How well do first-principles methods describe BaYMn2O5 (P4/nmm)?

Lattice constant c. Calculations give 7.758 Å with PBE+U. Measurements give 7.65 Å (diffraction) and 7.655 Å (powder, X-ray diffraction).

Net moment. Calculations give 0 μB/atom with r2SCAN+U, 0 μB/atom with DFT (r2SCAN) and 0 μB/atom with PBE+U. Experiment gives 0.1056 μB (saturation moment per atom, powder, magnetization).

Volume. Calculations give 13.56 Å³/atom with PBE+U and 13.09 Å³/atom with r2SCAN+U. Measurements give 13.08 Å³/atom (diffraction).